Simulation summary

Compound  Symmetry  Method  Result  experimental value
wolframite-type magnesium tungstate  -  DFT (PBEsol)  a-axis length 4.692 Å; lattice constant b 5.684 Å; unit-cell parameter c 4.921 Å; β angle 90.56 deg  a = 4.689, b = 5.675, c = 4.928 Å (wolframite, powder x-ray diffraction, on the paper's own axes)
CeB6  Pm-3m  r2SCAN meta-GGA  E_form -0.59 eV per atom  formation enthalpy = -351.6 kJ/mol (298 K)
cobalt triantimonide skutterudite  -  MS2  P-wave velocity 4.83 km s⁻¹; shear-wave speed 2.90 km s⁻¹; Debye temperature (ΘD) 335 K  longitudinal speed of sound = 4590 m/s (skutterudite), transverse speed of sound = 2.64 km/s, Debye temperature = 307 K (skutterudite)
gallium trichloride (GaCl₃)  C2/m, #12  r2SCAN+D4  atomic volume 29.1 Å³ per atom  volume = 29.31 Å³/atom (diffraction)
6H-B phase of Ba₃NiSb₂O₉  -  RPBE  atomic volume 14.9 Å³ per atom  volume = 14.15 Å³/atom (diffraction)
L12 CrPt3  Pm-3m  r2SCAN meta-GGA  local spin moment on Cr 3.25 Bohr magnetons; local spin moment on Pt 0.00 Bohr magnetons  ordered moment = 2.22 μB (for Cr, 300 K, ordered alloy), ordered moment = 0.27 μB (Cu3Au (L1_2) type, for Pt, 298 K, antiparallel to Cr moment, neutron diffraction)
δ-AuSn  P6₃/mmc, #194  vdW-DF3-opt2  atomic volume 23.3 Å³ per atom  volume = 22.35 Å³/atom (diffraction)
A15 niobium-tin  -  r2SCAN+D4  net spin moment 0.13 μ_B/atom  -
strontium hexaboride (SrB₆)  Pm3̄m, #221  MS2  a-axis length 4.175 Å  a = 4.2 Å (CaB6 type (D21))
L12 trinickel aluminide  -  HSE06+D3  bulk elastic modulus 205 GPa  bulk modulus = 171 GPa
rhombohedral lithium niobate  R3c, #161  HSE06 hybrid DFT  computed band gap Eg 5.12 eV  optical gap = 3.72 eV (single crystal, undoped)
lanthanum hafnate pyrochlore  -  LAK  E_form -3.88 eV per atom  -